DFT results

Ni2SiSe4 (Fd-3m) was studied in HSEsol, where its calculated band gap equals 0.00 eV. tin zinc oxide (SnZn4O5) (Immm) was studied in BEEF-vdW, where its density of states within about 0.2 eV of the Fermi level equals 0.046 states/eV per atom. Within r2SCAN+rVV10, palladium tin arsenide (Pd5SnAs2) (Immm) is found to have a formation energy of -0.39 eV per atom. ordered Mg0.25Zn0.5Hg0.25Se (Ama2) was studied in HSE03 (remark: doubtful: it includes the strain energy of another functional's geometry), where its energy relative to the I-4 order equals 3.284 meV/atom. Within PET-OMAD-S (machine-learned potential), barium strontium sulfide (Ba2SrS3) (P-3m1) (remark: without LO-TO splitting) is found to have a highest zone-center phonon of 243 cm⁻¹. Within DFT-r2SCAN, RuCu3Al3 intermetallic (R3m) is found to have a formation energy of -0.15 eV per atom. lanthanum gold sulfide (La5AuS8) (I-4) was studied in DFT-PBEsol, where its hole mass (harmonic mean over directions) equals 0.966 m_e. Within GFN1-xTB (tight binding), Ge2Si7C (R3m) is found to have a volume of 20.5 Å³ per atom. Within DFT-r2SCAN, lanthanum palladium platinum germanide (LaPdPtGe2) (F222) (ordered, space group I-4m2) is found to have a lattice constant a of 6.215 Å, a lattice constant b of 6.218 Å, a lattice constant c of 10.11 Å, a density of 9.955 g/cm³ and a mean distance to the nearest neighbour of 2.696 Å. Within DFT-r2SCAN, R-phase NiTi (P-3) ((0001) biaxial strain, ε = -1%) is found to have a lattice constant a of 7.141 Å, a lattice constant c of 5.403 Å, a density of 6.674 g/cm³, a mean distance to the nearest neighbour of 2.456 Å, a shortest distance from Ni to its first shell of neighbours of 2.387 Å and a longest distance from Ni to its first shell of neighbours of 3.036 Å. Experiment gives unstrained NiTi (austenite, Pm-3m) a density of 6.45 g/cm³ (typical value for wire). Experiment gives unstrained NiTi (P-3) a = 7.341, c = 5.27 Å (diffraction). CoNi3 (I4/mmm) was studied in r2SCAN-L (remark: doubtful: it includes the strain energy of another functional's geometry), where its formation energy equals 0.01 eV per atom. MoZn7 (Fm-3m) was studied in DFT-r2SCAN, where its density of states within about 0.2 eV of the Fermi level equals 0.262 states/eV per atom. Within HSE06+D3(BJ), C8H5ClN4 (P-1) (under 3 GPa pressure) is found to have a volume of 9.4 Å³ per atom. Li3PO4 (P-43m) was studied in MACE-MPA-0 (machine-learned potential), where its volume equals 10.1 Å³ per atom. Measurements on Li3PO4 (Pnma) find a volume of 9.89 Å³/atom (diffraction). sodium lithium rhodium sulfide (NaLi2Rh3S6) (R-3) (+1.6% [0001] uniaxial strain, lateral dimensions fixed) was studied in DFT-PBEsol, where its electron effective mass equals 0.38 electron masses. MnTe (F-43m) (+1.5% biaxial strain in the (111) plane) was studied in DFT-PBEsol, where its orbital moment of the most magnetic element equals 0.029 μB, its energy relative to the unstrained cell equals 1.856 meV/atom and its mean in-plane stress, positive in tension equals 0.799 GPa. Within DFT-HSE06, germanium(IV) oxide (P21/c) is found to have a calculated smallest direct gap of 5.423 eV. When GeO2 (rutile, P42/mnm) is measured, the band gap is 4.68 eV. Within mTASK, SnSi6C3Ge4 (Imm2) is found to have a density of states within about 0.4 eV of the Fermi level of 0.101 states/eV per atom. Within r2SCAN+rVV10, TiPtS2Se2 (P-3m1) (-0.75% biaxial strain in the (11-20) plane) is found to have a volume of 20.6 Å³ per atom. Within MACE-MPA-0 (machine-learned potential), TaW4Cr4 intermetallic (I4/mmm) (ε_biax = +2% in the (001) plane, all other strains zero) is found to have an energy relative to the unstrained cell of 23.22 meV/atom and a mean in-plane stress, positive in tension of 12.24 GPa. Within DFT (LDA), CdPbO3 (R-3) (remark: doubtful: it includes the strain energy of another functional's geometry) is found to have a formation energy of -1.31 eV per atom. Within DFT-r2SCAN, Y2CoRu2 intermetallic (Immm) is found to have a density of states within about 0.2 eV of the Fermi level of 0.578 states/eV per atom, a spin polarisation near the Fermi level of -10.42 %, a shear modulus (Hill average) of 37.95 GPa, a Young's modulus (Hill average) of 102.8 GPa, a largest spin moment on one atom of 1.747 μB and a Poisson's ratio (Hill average) of 0.354. TiNbCu4Al2 intermetallic (P4/mmm) ((001) biaxial strain, ε = +2%) was studied in DFT-r2SCAN (remark: doubtful), where its energy relative to the unstrained cell equals 4.788 meV/atom. palladium cobalt nickel boride (PdCoNi2B4) (Pm) was studied in PET-OMat-S (machine-learned potential), where its formation energy equals -0.17 eV per atom. Within DFT-HSE06, NaCl-type ytterbium monoarsenide is found to have a density of states within about 0.2 eV of the Fermi level of 0.975 states/eV per atom and a mean Fermi velocity of 4.968 10⁵ m/s. Within LAK, Ti4GaSn intermetallic (P-6m2) is found to have a volume of 17.8 Å³ per atom. sodium zinc cobalt hydride (NaZnCoH6) (P312) was studied in SevenNet-0+D3(BJ) (machine-learned potential), where its volume equals 8.6 Å³ per atom. Within DFT-r2SCAN, SbGaCl6 (R-3) is found to have a density of 3.432 g/cm³, a mean distance to the nearest neighbour of 2.418 Å, a lattice constant a of 6.274 Å, a lattice constant c of 17.21 Å and a mean distance from the Cl site to its first shell of neighbours of 2.382 Å. sodium lanthanum chloride (Na3LaCl6) (R3) was studied in DFT-r2SCAN, where its calculated band gap equals 5.22 eV. Within DFT-HSE06, TaTi6 (I4/mmm) is found to have a density of states within about 0.2 eV of the Fermi level of 1.178 states/eV per atom. Within DFT-r2SCAN, La4GeAsTe2 (P2/m) ((010) biaxial strain, ε = +0.5%) is found to have a lattice constant a of 7.792 Å, a lattice constant b of 4.464 Å, a lattice constant c of 7.947 Å, a density of 6.093 g/cm³, a mean distance to the nearest neighbour of 3.136 Å and a shortest distance from Te to its first shell of neighbours of 3.307 Å. Within DFT-PBEsol, WNbCN (P4/mmm) is found to have a density of states within about 0.4 eV of the Fermi level of 0.507 states/eV per atom.